Task: estimate the r2SCAN+U result for Ti₂WO₆ (space group P4̄2₁m).
Answer: site magnetic moment (max.) 1.00 Bohr magnetons, magnetisation μ0M 0.00 T and abs(P(EF)) 0.00 %

Q: What does r²SCAN give for Ni₈Pd (space group I4/mmm)?
A: The site magnetic moment (max.) is 0.86 Bohr magnetons, the magnetisation μ0M is 0.75 T, the abs(P(EF)) is 76 % and the energy gain of the FM state over the most stable alternative spin configuration is 79 meV per magnetic atom.

Task: estimate the r2SCAN+U result for TiGeMoO₆ (space group Pmn2₁).
Answer: site magnetic moment (max.) 1.02 Bohr magnetons, magnetisation μ0M 0.00 T and energy gain of the FM state over the most stable alternative spin configuration -73 meV per magnetic atom

Task: estimate the r²SCAN result for K₅Ba₄Ru₂Nb₈O₃₀ (space group P4/m) (remark: the magnetic order is undecided).
Answer: site magnetic moment (max.) 0.87 Bohr magnetons, magnetisation μ0M 0.05 T, abs(P(EF)) 98 % and energy gain of the FM state over the most stable alternative spin configuration -4.1 meV per magnetic atom

Experiment gives Y2Co12P7 (P-6) a saturation moment per atom of 0.1762 μB (powder, 1.4 K, pulsed-field magnetisation up to 56 T).
Q: What does r²SCAN give for Y₂Co₁₂P₇ (space group P6̄)?
A: The site magnetic moment (max.) is 1.44 Bohr magnetons, the magnetisation μ0M is 0.43 T, the abs(P(EF)) is 76 % and the energy gain of the FM state over the most stable alternative spin configuration is 45 meV per magnetic atom.

Experiment gives Mn2As (P4/nmm) an ordered moment of 3.5 μB (tetragonal, for Mn, 290 K, Mn II site).
Q: What does r2SCAN+rVV10 give for dimanganese arsenide (space group P4/nmm) (remark: the magnetic order is undecided)?
A: The site magnetic moment (max.) is 3.94 Bohr magnetons, the magnetisation μ0M is 0.25 T, the abs(P(EF)) is 69 % and the energy gain of the FM state over the most stable alternative spin configuration is -119.9 meV per magnetic atom.

Q: What does r2SCAN+U give for ZnNi₂GeO₅ (space group C2)?
A: The site magnetic moment (max.) is 1.68 Bohr magnetons, the magnetisation μ0M is 0.07 T and the energy gain of the FM state over the most stable alternative spin configuration is -57 meV per magnetic atom.

Task: estimate the r2SCAN+rVV10 result for Y₄FeAs₄O (space group P4̄m2).
Answer: site magnetic moment (max.) 2.87 Bohr magnetons, magnetisation μ0M 0.00 T, abs(P(EF)) 0.00 % and energy gain of the FM state over the most stable alternative spin configuration -264 meV per magnetic atom